1. Sc₂InGaN₄ (#10): GGA-PBEsol (remark: without LO-TO splitting) top optical phonon 649 cm⁻¹
2. ZrPd2 (Fmmm): PET-MAD-S 1.6 (machine-learned potential) highest zone-centre vibration of the computed cell 195.3 cm⁻¹
3. Rb₂PtP₂ (#63), lattice parameters set to Cs₂PtP₂ values: HSE calculated band gap 1.67 eV
4. CoAuP (#129): SevenNet-0 (machine-learned potential) energy of formation -0.24 eV per atom
5. ZnAl2B6 (P6/mmm): rSCAN density of states within about 0.2 eV of the Fermi level 0.090 states/eV per atom
6. PbZn₄S₄Te (#160), lattice parameters set to CdZn₄S₄Te values: r²SCAN mean distance to the nearest neighbour 2.368 Å, mean distance from the Pb site to its 4 nearest neighbours 2.751 Å
7. CrRh5 (Cmmm): GGA-PBEsol bulk modulus 282 GPa
8. In₂Al₅Sb₄As₃ (#160), at 1 GPa: HSE change in volume -1.633 %
9. BaZn₂Ni (#166): r²SCAN volume 22.5 Å³ per atom
10. Pb₂SSe (#166): PET-OMAD-S (machine-learned potential) (remark: without LO-TO splitting) top optical phonon 179 cm⁻¹
11. InTaSe₄ (#13): SevenNet-l3i5 (machine-learned potential) lowest optical phonon at the zone centre (negative if imaginary) 19.59 cm⁻¹
12. PdSn (#194): GGA-PBEsol energy of formation -0.55 eV per atom
13. HfS₃ (#11), [010] axis strained uniaxially by -4.5%: MN15-L calculated smallest direct gap 1.189 eV [expt.: HfS3 (monoclinic ZrSe3-type, P21/m): smallest direct gap = 2.3 eV (nanostructure, UV-vis-NIR absorption)]
14. Ba₂CaSe₃ (#164), lattice parameters set to Ba₂CaS₃ values: HSE calculated band gap 2.51 eV
15. BeO (#87), biaxial ε_∥ = +3%, (001) plane: PET-MAD-S 1.6+D3(BJ) (machine-learned potential) volume 8.2 Å³ per atom [expt.: unstrained BeO (P63mc): volume = 6.90 Å³/atom (diffraction)]
16. Ca₃In₂As₄ (#12): SOGGA11 energy of formation -0.89 eV per atom